WC run on CaZn3S4 (space group Amm2) finished: mean electron effective mass = 0.19 m_e
PBEsol run on CsPbI2Br perovskite (space group P4/mmm) finished: volume = 46.1 Å³/atom; vs lab value: CsPbI2Br (P21/m): volume = 48.16 Å³/atom (295 K, diffraction)
PBEsol run on KLiTa2O6 (space group R32) finished: hole mass (harmonic mean over directions) = 2.169 m_e
WC run on SnHf3Se8 (space group P-4) finished: mean electron effective mass = 0.57 m_e
rev-vdW-DF2 run on rock-salt hafnium nitride finished: density of states within about 0.2 eV of the Fermi level = 0.306 states/eV per atom, mean Fermi velocity = 10.83 10⁵ m/s
PET-MAD-S 1.6 (machine-learned potential) run on AlSc2Ga3N6 (space group P3m1) finished: lowest optical phonon at the zone centre (negative if imaginary) = 86.09 cm⁻¹
PBE run on ordered Hf0.5Zr0.5O2 (space group Cmmm), +6.75% [100]/[010] shear strain finished: lowest optical phonon at the zone centre (negative if imaginary) = 106.7 cm⁻¹, mean electronic relative permittivity = 4.879, long-wavelength refractive index (mean over directions) = 2.209
r2SCAN run on Zr2Al (space group I4/mcm), under biaxial strain of -0.5% in the (001) plane finished: density of states within about 0.2 eV of the Fermi level = 0.973 states/eV per atom, energy relative to the unstrained cell = 0.333 meV/atom, mean in-plane stress, positive in tension = -0.750 GPa